First-principles data

compound	space group	theory	remark	calculated band-gap energy [eV]	experiment
PdPtGa2	P21, no. 4	r²SCAN	-	0.00	-
C4H20MnN4Te2	C2/c	HSE	-	2.32	-
Mg2Ga2SeS4	P-3m1, no. 164	HSE	-	1.34	-
Zn2B2O5	P-1	HSE	-	5.76	-
Fe3Al2	Fdd2, no. 43	r²SCAN	-	0.00	-
VHO	F-43m, no. 216	HSE	-	3.24	-
Sr2GaGeAs	P21/m, no. 11	HSE	-	0.29	-
C32H30Mn2N2O10	P-1, no. 2	HSE	-	2.62	-
C8H12N2O6	P21/c	HSE	-	4.04	-
TbHoNCl3	C2/m, no. 12	HSE	4f levels left out	3.04	-
Na4Tb3PuS8	R-3m, no. 166	HSE	4f levels left out	2.66	-
Ba2Cd2O2SeS	P3m1, no. 156	HSE	-	2.61	-
BaEuMgSb2	Cmc21	r2SCAN+rVV10	-	0.00	-
Mg2AlB6	Pbam, no. 55	HSE	-	0.00	-
Na2CeCl6	R-3, no. 148	HSE	-	3.30	-
Na2PaMoO6	C2/m, no. 12	HSE	-	1.69	-
CuCdAlTe3	Cm, no. 8	r2SCAN+rVV10	-	0.99	-
WMo3Se2S6	P3m1	r2SCAN+rVV10	-	0.82	-
Aurivillius-phase Bi2W2O9	Pbcn, no. 60	HSE	-	3.58	Bi2W2O9 (aurivillius-like): band gap 3.0 eV
raspite (PbWO4)	P21/c, no. 14	HSE	-	3.93	optical gap 3.75 eV (6 K, exciton band from reflectance with Kramers-Kronig analysis)
Cu2B2SeS3	C2, no. 5	HSE	-	2.57	-
LiPtF6	R-3	HSE	-	1.28	-
Gd3AsS2	P-3m1	HSE	-	0.00	-
BiAuTe	P3m1, no. 156	HSE	-	0.00	-